{"formula": "Mn2STe", "sg": "Cm, monoclinic", "case": "on the lattice of Cd2STe", "xc": "PBE", "remark": "doubtful", "average electron effective mass [m0]": 2.58}
{"formula": "CuGaAsCl", "sg": "I2_12_12_1, orthorhombic", "case": "at 4 GPa", "xc": "PBE", "average electron effective mass [m0]": 0.11}
{"formula": "SiGe", "sg": "Cm, monoclinic", "case": "+1% biaxial strain in the (001) plane", "xc": "PBE", "average electron effective mass [m0]": 0.15}
{"formula": "WMoS3Se", "sg": "P3m1, trigonal", "case": "-1.2% biaxial strain in the (0001) plane", "xc": "r2SCAN+D3(BJ)", "average electron effective mass [m0]": 0.54}
{"formula": "Pb4Zr2Sb2O13", "sg": "Imm2, orthorhombic", "case": "-2.4% uniaxial strain along [100]", "xc": "PBEsol", "average electron effective mass [m0]": 0.35}
{"formula": "tungsten molybdenum selenide (W3MoSe12)", "sg": "P4, tetragonal", "xc": "PBE+D3(BJ)", "remark": "doubtful: the gap is so narrow that the bands may be inverted", "average electron effective mass [m0]": 0.32}
{"formula": "gallium aluminum arsenide (Ga2AlAs3)", "sg": "P3m1, trigonal", "xc": "PBEsol", "average electron effective mass [m0]": 0.05}
{"formula": "Ag2PbGeTe4", "sg": "Ama2", "case": "-2.4% biaxial strain in the (001) plane", "xc": "r2SCAN", "average electron effective mass [m0]": 0.92}
{"formula": "wurtzite ZnS", "sg": "P6_3mc, hexagonal", "lab value": "electron mass = 0.28 m_e (experimental value quoted from Madelung's 1992 compilation)", "xc": "PBEsol+D3(BJ)", "average electron effective mass [m0]": 0.18}
{"formula": "cubic SrTiO3", "lab value": "electron mass = 1.5 mₑ (a cyclotron mass, at a low temperature, by quantum oscillations, on electron-doped single crystals)", "xc": "PBEsol", "average electron effective mass [m0]": 0.54}
{"formula": "Ge3Si7", "sg": "R3m, rhombohedral", "xc": "PBEsol", "average electron effective mass [m0]": 0.26}
{"formula": "14H-SiC", "sg": "P3m1", "case": "-1.6% uniaxial strain along [1-100]", "lab value": "unstrained SiC (α, P63mc): electron mass = 0.6 m_e (averaged effective mass)", "xc": "r2SCAN", "average electron effective mass [m0]": 0.46}
{"formula": "gallium phosphide (GaP)", "sg": "R-3m, rhombohedral", "lab value": "GaP (zincblende, F-43m): electron mass = 0.34 m_e", "xc": "WC", "average electron effective mass [m0]": 0.26}
{"formula": "indium gallium aluminum oxide (In2GaAlO6)", "sg": "Cm, monoclinic", "case": "-3.6% biaxial strain in the (100) plane, other dimensions held", "xc": "PBEsol", "average electron effective mass [m0]": 0.25}
{"formula": "Ba2LaAsO6", "sg": "Fm-3m", "xc": "WC", "average electron effective mass [m0]": 0.48}
{"formula": "Ge2SiN4", "sg": "R3m", "case": "+1.5% biaxial strain in the (0001) plane", "xc": "r2SCAN", "average electron effective mass [m0]": 0.38}